DFT results

- IrAl₅ (R3̄c, no. 167), -0.8% (0001) biaxial strain: RPBE calculated VBM–CBM gap 0.00 eV
- Se (P3₁21, no. 152): PET-MAD-S 1.6+D3(BJ) (machine-learned potential) (remark: doubtful: it relaxed to a cell whose proportions differ from the given one's by over 8%) V/N 27.6 Å³/atom [experimental value: volume = 27.10 Å³/atom (diffraction)]
- beta-CrPO₄, -3% (001) biaxial strain: DFT-r2SCAN (remark: not the ground state) a 5.014 angstrom, unit cell dimension b 7.542 angstrom, unit cell dimension c 6.310 angstrom, mass per unit volume 4.091 g/cc, mean nearest-neighbour (NN) spacing 1.590 angstrom, shortest P–X distance (X in the first shell) 1.499 angstrom [experimental value: CrPO4 (Cmcm): a = 5.165, b = 7.75, c = 6.131 Å (on the paper's own axes)]
- Sr₂MgWO₆ (I4/m, no. 87), -2.4% (001) biaxial strain: DFT (LDA) m_e* 1.21 m_e
- monoclinic InSe (C2/m), at 0.5 GPa: PBE+D3(BJ) (remark: doubtful: this method may have relaxed the cell to another structure than the given one) a 12.17 angstrom, unit cell dimension b 4.132 angstrom, unit cell dimension c 4.155 angstrom, mass per unit volume 6.568 g/cc, mean nearest-neighbour (NN) spacing 2.676 angstrom, shortest Se–X distance (X in the first shell) 2.676 angstrom [experimental value: InSe (rhombohedral, R3m) at ambient pressure: density = 5.53 g/cm³]
- CdSeMoO₆, two-dimensional structure: HSE06@PBE electron affinity 4.59 eV
- Cr2PAs (Pmn21), +3% uniaxial strain along [010], other dimensions held: DFT-PBE (remark: doubtful) net magnetization 0.45 μB per atom
- face-centered cubic La: revTPSS V/N 34.6 Å³/atom [experimental value: volume = 37.03 Å³/atom (diffraction)]
- ordered ZnSe₀.₅Te₀.₅ (R3m, no. 160), uniaxially strained by -1% along [0001]: RPBE V/N 28.6 Å³/atom
- NbWS₃Se (P3m1, no. 156): optB88-vdW mean density of states in a window of roughly ±0.2 eV centred on E_F 0.458 states/eV per atom
- Ti3Ta2Ru4Cu (P4mm): DFT-PBEsol mean density of states in a window of roughly ±0.2 eV centred on E_F 0.465 states/eV per atom
- ordered Ga₀.₂₅Al₀.₇₅Sb (P4̄m2, no. 115): PET-MAD-S 1.6 (machine-learned potential) G_Hill 26.66 GPa, VRH-averaged elastic modulus E 68.04 GPa, elastic stiffness coefficient c11 92.18 GPa, elastic stiffness coefficient c12 20.96 GPa, elastic stiffness coefficient c13 38.68 GPa, elastic stiffness coefficient c33 74.12 GPa
- GaAl3N4 (P3m1), -1.6% uniaxial strain along [0001]: LAK energy relative to the unstrained structure 3.576 meV/atom, axial stress under uniaxial loading (tensile positive) -5.980 GPa
- NiFe (C2/m, no. 12): DFT-PBEsol mean density of states in a window of roughly ±0.2 eV centred on E_F 0.865 states/eV per atom, average Fermi velocity 3.000 10⁵ m/s, spin polarisation near the Fermi level -56.85 %, maximum atom-resolved spin moment 2.526 μB [experimental value: Fe0.5Ni0.5 (alloy, Fm-3m): ordered moment = 2.6 μB (for Fe, neutron diffraction and magnetometry)]
- AlB₂As₃ (Cmcm, no. 63): rev-vdW-DF2 mass per unit volume 3.792 g/cc, mean nearest-neighbour (NN) spacing 2.032 angstrom, a 3.558 angstrom, unit cell dimension b 19.27 angstrom, unit cell dimension c 6.981 angstrom, mean first-shell distance at the As site 1.996 angstrom
- ordered Hf₀.₅Zr₀.₅N (P6̄m2, no. 187), +2.4% biaxial (0001) strain at constant perpendicular cell length: DFT-PBEsol (remark: doubtful) average Fermi velocity 4.635 10⁵ m/s